Computed values

FeSi-type RuSi, +1.6% strain applied along the [110] axis; HSE06; calculated band gap 0.69 eV; vs measured: unstrained RuSi (P213): band gap = 0.26 eV (electrical transport)
Mg2Ge3ZnO6 (space group Pm), on the lattice of Mg2Sn3ZnO6; HSE06; calculated band gap 2.17 eV
rhombohedral SiC (space group R3̄m); r²SCAN; calculated band gap 0.70 eV; vs measured: SiC (8-layer polytype, P63mc): band gap = 2.8 eV (optical)
orthorhombic IrCo₆Ni₅ (space group Cmmm), +1.5% strain applied along the [001] axis; HSE06; calculated band gap 0.00 eV
cubic Ti₆Ga₂C (space group Fm3̄m); optPBE-vdW; calculated band gap 0.00 eV
tetradymite-type Bi₂Se₂Te, +4.5% biaxial strain parallel to (112̄0); HSE06+D3; calculated band gap 1.23 eV; vs measured: unstrained Bi2Se2Te (alloy, R-3m): band gap = 0.25 eV (ARPES at 10-80 K)
orthorhombic CdZn₃S₂Se₂ (space group Pmm2); HSE12s; calculated band gap 2.36 eV
hexagonal YRu₃AlP (space group P6̄m2); HSEsol; calculated band gap 0.00 eV
cubic Mg₂Pd₆B (space group Fm3̄m), +3% strain applied along the [110] axis; PBEsol; calculated band gap 0.00 eV
tetragonal OsAl₂B₂ (space group P4/mbm); optB86b-vdW; calculated band gap 0.00 eV
rhombohedral SnPbAs₂ (space group R3m), strained +1.2% in shear between [112̄0] and [11̄00]; HSE12; calculated band gap 0.00 eV
triclinic Ge₄RuP₄ (space group P1); B3LYP; calculated band gap 2.43 eV
monoclinic ZrMoWO₈ (space group Cm), under 12 GPa pressure; evGW@r²SCAN; calculated band gap 5.19 eV
Zr2RuPt3Si4 (space group P-4m2), at 5 GPa; HSE06; calculated band gap 0.00 eV
orthorhombic Cd₃Be₂Se₄Te (space group Imm2); HSE06; calculated band gap 1.56 eV
rhombohedral KAuC₂N₂ (space group R3̄m); TASK; calculated band gap 5.13 eV
triclinic Fe₁₀MnCo (space group P1̄); HSE06; calculated band gap 0.00 eV
monoclinic W₃Ta₂TiAl₂ (space group Pm); HSE12s; calculated band gap 0.00 eV
trigonal CaAu₂Se₂ (space group P3̄m1); r²SCAN+D3(BJ); calculated band gap 0.00 eV
trigonal InAl₅P₂As₄ (space group P3m1); r²SCAN+D3(BJ); calculated band gap 1.02 eV
tetragonal RbSnTe₂ (space group I4/mcm), constrained to the KSnTe₂ lattice; vdW-DF-cx; calculated band gap 0.00 eV
tetragonal NaLaHf₂O₆ (space group P4/mmm); r²SCAN; calculated band gap 4.17 eV
Ba2AuAg3Ge4 (space group P-4m2); PBEsol; calculated band gap 0.00 eV
triclinic C₃₀H₁₂O₄ (space group P1̄), under 4 GPa pressure; non-SCC DFTB+LJ (tight binding); calculated band gap 1.91 eV; vs measured: C30H12O4 (P-1): optical gap = 2.2 eV (film, UV-vis absorption onset)
YScO3 (space group Pnma); SCAN; calculated band gap 5.05 eV; vs measured: YScO3 (phase not stated): band gap = 5.8 eV (film, co-sputtered on Ge)
triclinic C₁₄H₄I₆N₄ (space group P1̄); LDA; calculated band gap 1.13 eV
tetragonal WTiO₄ (space group I4₁md), +1.6% biaxial strain parallel to (001); WC; calculated band gap 0.00 eV
orthorhombic InAlPAs (space group Pmm2), -1.5% strain applied along the [001] axis; HSE06@PBE; calculated band gap 1.85 eV
rhombohedral Al₂SnI₆ (space group R3); r²SCAN+D3(BJ); calculated band gap 2.30 eV
triclinic C₁₄H₁₆Cl₂N₂O₆ (space group P1̄), under 1 GPa pressure; optPBE-vdW; calculated band gap 1.44 eV
monoclinic Hg₂GeSiAs₄ (space group C2); PBEsol+D3; calculated band gap 0.00 eV
beta-cristobalite SiO₂ (space group Fd3̄m); HSE06; calculated band gap 7.19 eV; vs measured: SiO2 (phase not stated): band gap = 9.0 eV (indirect)